Simulation summary

formula; space group; system; theory; remark; highest Γ-point phonon frequency [cm-1]; experimental value
AuAg₃Sn₄; P2/m, No. 10; -; SevenNet-l3i5 (machine-learned potential); without LO-TO splitting; 152; -
tetragonal tungsten trioxide; P4/nmm, No. 129; -; PET-OMAD-S (machine-learned potential); without LO-TO splitting; 1023; -
tantalum disulfide; -; nanosheet, constrained to the HfS₂ lattice; PET-OMAD-S (machine-learned potential); without LO-TO splitting; 312; -
HfSn3O8; Pmmm; +4.5% biaxial strain in the (010) plane, other dimensions held; DFT (PBEsol); without LO-TO splitting; 685; -
Ge₅Si; P3m1, No. 156; under biaxial strain of +2.25% in the (11-20) plane, other dimensions fixed; DFT (PBE); without LO-TO splitting; 361; -
Mg₂HgO₃; P-3m1, No. 164; -; MACE-MPA-0 (machine-learned potential); without LO-TO splitting; 512; -
cubic silver oxide; -; -; DFT (r2SCAN); without LO-TO splitting; 549; highest zone-centre phonon 540 cm⁻¹ (powder, 300 K, far-infrared absorption)
TeMoO₆; P4mm, No. 99; -; SevenNet-0 (machine-learned potential); without LO-TO splitting; 919; -
theta-TaN; P-6m2; -; DFT (PBE); without LO-TO splitting; 533; -
RuNiAl₂; Fm-3m, No. 225; -; DFT (PBE); without LO-TO splitting; 334; -
WMoS4; -; sheet, +0.75% biaxial strain in its plane; GFN1-xTB (tight binding); without LO-TO splitting; 428; -
BaCdAsF; P4/nmm; -; DFT (LDA); without LO-TO splitting; 262; -
Li₂CdPb; Fm-3m, No. 225; -; DFT (LDA); without LO-TO splitting; 320; -
Pd₃Fe; I4/mmm, No. 139; -; MACE-MPA-0 (machine-learned potential); without LO-TO splitting; 200; -
rock-salt ZnS; Fm-3m; -; DFT (r2SCAN); "doubtful; without LO-TO splitting"; 61; ZnS (F-43m): highest zone-centre phonon 277 cm⁻¹ (Raman scattering at room temperature)
Li₆PBi; P-6m2, No. 187; biaxial ε∥ = -1.5%, (0001) plane; DFT (PBE); without LO-TO splitting; 473; -
K2BrI; P4/mmm; +4.5% shear strain between [100] and [001]; DFT (PBE); without LO-TO splitting; 132; -
InGaSe₂; R3m, No. 160; -; PBE+D3(BJ); without LO-TO splitting; 263; -
Cd₂SeTe; R3m, No. 160; biaxial ε∥ = -1%, (0001) plane; revPBE+D3(BJ); without LO-TO splitting; 185; -
BaMg2Bi2; P-3m1; -1.5% biaxial strain in the (0001) plane; DFT (PBE); without LO-TO splitting; 222; -
yttrium hexaboride; Pm-3m, No. 221; -; DFT (PBEsol); without LO-TO splitting; 1369; -
Ba2HfMnO6; P4/mmm; -; SevenNet-l3i5 (machine-learned potential); "not the ground state; without LO-TO splitting"; 667; -
half-Heusler titanium cobalt antimonide; F-43m, No. 216; biaxial ε∥ = +2.4%, (111) plane; DFT (PBE); without LO-TO splitting; 249; unstrained TiCoSb (half-Heusler, F-43m): highest zone-centre phonon 264 cm⁻¹ (300 K, Raman spectroscopy)
VW₂CN₂; Cm, No. 8; -; PET-MAD-S 1.6 (machine-learned potential); without LO-TO splitting; 632; -
TlAlPAs; P3m1; -; DFT (r2SCAN); without LO-TO splitting; 371; -
BAs; P63/mmc; -; DFT (LDA); without LO-TO splitting; 850; BAs (zinc blende, F-43m): highest zone-centre phonon 698 cm⁻¹ (single crystal, 294 K, Raman spectroscopy)
Ca₅Cl₂Br₈; P4/n, No. 85; -; PET-MAD-S 1.6 (machine-learned potential); without LO-TO splitting; 230; -
Cs₂Sn₂Cl₃I₃; P-4m2, No. 115; -; PET-OMAD-S (machine-learned potential); without LO-TO splitting; 188; -
chalcopyrite copper indium diselenide; I-42d, No. 122; at 0.5 GPa; DFT (PBE); without LO-TO splitting; 200; CuInSe2 (I-42d) at ambient pressure: highest zone-centre phonon 212 cm⁻¹ (unpolarised far-infrared reflectivity)
SnSi₄C₅; I-4, No. 82; -; PET-OMat-S (machine-learned potential); without LO-TO splitting; 803; -
ZrSiN₂O; Cc, No. 9; -; DFT (LDA); without LO-TO splitting; 1022; -
ScAlPAs; Pmm2; -; SevenNet-0 (machine-learned potential); without LO-TO splitting; 347; -